First-principles data

L12 Pt<sub>3</sub>Al; MEAM (force field); cell volume per atom 14.5 Å^3/atom
trigonal Y<sub>3</sub>Sc<sub>2</sub>AlN<sub>6</sub> [#156]; GGA-PBEsol; G<sub>Hill</sub> 121.1 GPa; polycrystalline Young's modulus (Hill) 299.8 GPa; stiffness matrix element C11 346.6 GPa; stiffness matrix element C12 123.0 GPa; stiffness matrix element C13 96.21 GPa; stiffness matrix element C33 390.6 GPa
rhombohedral CaZnSi<sub>2</sub> [#166]; HSE; cell volume per atom 20.2 Å^3/atom
HgZn4TeS4 [P1]; GGA-PBEsol; cell volume per atom 21.8 Å^3/atom
trigonal B<sub>3</sub>PAsSb [#156], at a pressure of 4 GPa; PET-MAD-S 1.6 (machine-learned potential); cell volume per atom 14.0 Å^3/atom
cubic perovskite KTaO<sub>3</sub>, +1% strain applied along the [111] axis; r²SCAN; elastic strain energy 1.084 meV/atom; uniaxial tensile stress (negative in compression) 2.735 GPa
cubic TiIrZnAl [#216]; r²SCAN; enthalpy of formation -0.76 eV/atom
monoclinic LaSc<sub>2</sub>Br<sub>3</sub>At<sub>6</sub> [#8]; r2SCAN+D3(BJ); enthalpy of formation -1.61 eV/atom
CaPdCu [Imma]; r²SCAN; cell volume per atom 17.7 Å^3/atom
tetragonal PbBr<sub>2</sub> [#136]; r²SCAN; cell volume per atom 38.6 Å^3/atom [experiment: PbBr2 (Pnma): volume 30.34 Å³/atom (diffraction)]
C54 TiGe2 [Fddd], +1% biaxial strain in the (001) plane, other dimensions held; GGA-PBEsol; density of states within about 0.2 eV of the Fermi energy 0.361 states/eV per atom; elastic strain energy 2.488 meV/atom; half-trace of the in-plane stress tensor (compression negative) 2.550 GPa
tetragonal SnGeAs<sub>2</sub> [#122]; GGA-PBEsol; cell volume per atom 23.9 Å^3/atom
tetragonal Co<sub>3</sub>NiSi<sub>2</sub> [#115]; r²SCAN; length of lattice vector a 3.694 Å; c-axis length 5.226 Å; density 6.790 g/cc; mean nearest-neighbour (NN) spacing 2.258 Å; mean interatomic distance between cobalt and its 4 nearest neighbouring atoms 2.258 Å
LiIrSe2 [No. 166], +3% isotropic strain within the (11-20) plane; HSE; calculated VBM–CBM gap 1.67 eV
monoclinic AlS [#12]; rVV10; cell volume per atom 22.3 Å^3/atom
tetragonal V<sub>2</sub>Co [#140]; BEEF-vdW; lowest zone-center optical phonon frequency (negative if imaginary) 155.9 cm-1